Calculated properties

DFT (PBEsol) run on Ni2CoGaO6 [R3, no. 146], +2% biaxial strain parallel to (0001) finished: largest on-site spin moment = 1.106 μB, strain energy = 8.257 meV per atom, avg. in-plane stress (+ = tension) = 7.561 GPa
PET-OMAD-S (machine-learned potential) run on indium disilicate [C2/m, no. 12], +1.6% [001] uniaxial strain finished: cell volume per atom = 12.1 Å3/atom [expt.: unstrained In2Si2O7 (C2/m): volume 11.89 Å³/atom (300 K, diffraction)]
DFT (PBEsol) run on Ba2ZrSnO6 [P4/mmm, no. 123] (remark: doubtful) finished: reciprocal of the direction-averaged inverse hole effective mass = 1.151 m₀
rev-vdW-DF2 run on HfH2Se2 [C2/m] (remark: doubtful) finished: me* = 0.44 m₀
rev-vdW-DF2 run on manganese triiodide [P63/mcm, no. 193], magnetic configuration: parallel finished: lattice parameter along the a axis = 6.874 angstrom, unit cell dimension c = 6.549 angstrom, calculated density = 5.399 g/cm³, ⟨dNN⟩ = 2.760 angstrom
MACE-MPA-0+D3(BJ) (machine-learned potential) run on C22H19NOSe [P1, no. 1], at p = 2 GPa (remark: without LO-TO splitting) finished: highest Γ-point phonon frequency = 3193 1/cm
r2SCAN meta-GGA run on ordered In0.2Al0.8As0.8Sb0.2 [R3m, no. 160], +1% biaxial strain parallel to (0001), zero out-of-plane strain finished: calculated Eg = 0.94 eV
DFT (PBEsol) run on Zr5Ga2C3 [R-3m, no. 166] finished: lowest optical phonon frequency at Γ (imaginary shown as negative) = 60.66 1/cm
SevenNet-l3i5 (machine-learned potential) run on magnesium metagermanate [R32, no. 155] finished: single-crystal elastic constant C44 = 88.31 GPa, νH = 0.274, speed of sound (longitudinal, polycrystalline) = 7.823 km s⁻¹, transverse elastic wave velocity in the polycrystal = 4.364 km s⁻¹, Debye temperature derived from elastic moduli = 670.6 K [expt.: MgGeO3 (ilmenite structure, R-3): longitudinal speed of sound 7.97 km/s (polycrystal), transverse speed of sound 4.21 km/s (polycrystal)]
vdW-DF-cx run on scheelite yttrium niobate finished: calculated Eg = 3.80 eV [expt.: YNbO4 (C2/c): band gap 4.1 eV (powder, absorption edge and luminescence excitation)]
DFT (PBEsol) run on BaHfP2 [P4/nmm, no. 129] finished: E_f = -1.11 eV/atom
DD-r2SCANH run on C2N4O4S3 [C2/c, no. 15] finished: calculated Eg = 3.76 eV